alpha-quartz SiO2 [P3221] / DFT (r2SCAN) / calculated smallest valence-to-conduction band gap at the same k-point 6.877 eV [measured: SiO2 (P42/mnm): optical gap = 8.75 eV (single crystal, 290 K, optical absorption threshold)]
strontium hexafluoroplumbate [R-3], cell parameters taken from SrSnF6 / hybrid DFT (HSE06) / calculated smallest valence-to-conduction band gap at the same k-point 6.302 eV
Ca2Sc3GaTe8 [Pm] / DFT (PBEsol) / calculated smallest valence-to-conduction band gap at the same k-point 0.637 eV
ZrSi2C3 [Imm2], +3% uniaxial strain along [010], other dimensions held / sX-LDA / calculated smallest valence-to-conduction band gap at the same k-point 0.799 eV
ZrRhBi [F-43m] / LDA (VWN) / calculated smallest valence-to-conduction band gap at the same k-point 1.007 eV
ordered Zr0.75Hf0.25O2 [I-42m] / DFT (PBEsol) / calculated smallest valence-to-conduction band gap at the same k-point 4.127 eV
LiCuInAlTe4 [I-4] / GLLB-SC / calculated smallest valence-to-conduction band gap at the same k-point 2.332 eV
Cd4Zn3S5Te2 [R3m], at 3 GPa / HISS / calculated smallest valence-to-conduction band gap at the same k-point 0.787 eV
beryllia [P6_3/m], at p = 6 GPa / SG4 / calculated smallest valence-to-conduction band gap at the same k-point 6.774 eV [measured: BeO (wurtzite, P63mc) at ambient pressure: band gap = 10.59 eV]
InAl3Ga2N6 [Cm], (001) plane strained biaxially by +1.5% / HSEsol / calculated smallest valence-to-conduction band gap at the same k-point 3.448 eV
Cd3Se2Te [P3m1], (0001) plane strained biaxially by +3% / hybrid DFT (HSE06) / calculated smallest valence-to-conduction band gap at the same k-point 1.047 eV / total energy per atom referenced to zero strain 13.19 meV per atom / average in-plane stress (tensile positive) 2.201 GPa
zinc molybdate [P2/c], (100) plane strained biaxially by -4.5% / DD-RSH-CAM / calculated smallest valence-to-conduction band gap at the same k-point 4.862 eV [measured: unstrained ZnMoO4 (P2/c): band gap = 3.17 eV (powder, diffuse reflectance)]